L12 ZrRh3 (Pm-3m): theory against experiment

### Debye temperature
| source | value | notes |
|---|---|---|
| expt. | 436 K | calorimetric |
| LDA | 459 K | calculated |
| BLYP | 393 K | calculated |
| SCAN | 455 K | calculated |
| AM05 | 452 K | calculated |
| revTPSS | 457 K | calculated |
| r²SCAN | 442 K | calculated |
| GGA-PBE | 428 K | calculated |
| HSE | 467 K | calculated |
| GGA-PBEsol | 450 K | calculated |
| revPBE+D3 | 459 K | calculated |
| PBE0 | 472 K | calculated |
| r2SCAN0 | 479 K | calculated |
| optB88-vdW | 427 K | calculated |
| vdW-DF2 | 383 K | calculated |

### Lattice constant a
| source | value | notes |
|---|---|---|
| expt. | 3.927 Å | Cu3Au type |
| expt. | 3.92 Å | diffraction |
| PBE0 | 3.911 Å | calculated |
| RPBE | 3.981 Å | calculated |
| HSE | 3.91 Å | calculated |
| rev-vdW-DF2 | 3.933 Å | calculated |
| HSE06+D3 | 3.858 Å | calculated |
| LDA | 3.876 Å | calculated |
| optB86b-vdW | 3.929 Å | calculated |
| OFR2 | 3.916 Å | calculated |
| GGA-PBEsol | 3.905 Å | calculated |
| revPBE+D3 | 3.894 Å | calculated |
| MS2 | 3.915 Å | calculated |
| r²SCAN | 3.93 Å | calculated |
| GGA-PBE | 3.955 Å | calculated |
| optB88-vdW | 3.954 Å | calculated |

### Volume
| source | value | notes |
|---|---|---|
| expt. | 14.68 Å³/atom | diffraction |
| expt. | 15.14 Å³/atom | diffraction |
| expt. | 15.06 Å³/atom | diffraction |
| GGA-PBEsol | 14.88 Å³/atom | calculated |
| PBE0 | 14.96 Å³/atom | calculated |
| PW91 | 15.51 Å³/atom | calculated |
| r²SCAN | 15.17 Å³/atom | calculated |
| LDA | 14.58 Å³/atom | calculated |
| r2SCAN-L | 15.46 Å³/atom | calculated |
| PET-MAD-S 1.6 (machine-learned potential) | 15.18 Å³/atom | calculated |
| GGA-PBE | 15.47 Å³/atom | calculated |
| LAK | 15.94 Å³/atom | calculated |
| HSE | 14.95 Å³/atom | calculated |
| revPBE | 15.68 Å³/atom | calculated |
| r2SCAN+rVV10 | 15.02 Å³/atom | calculated |
| rev-vdW-DF2 | 15.21 Å³/atom | calculated |
| vdW-DF3-opt2 | 15.16 Å³/atom | calculated |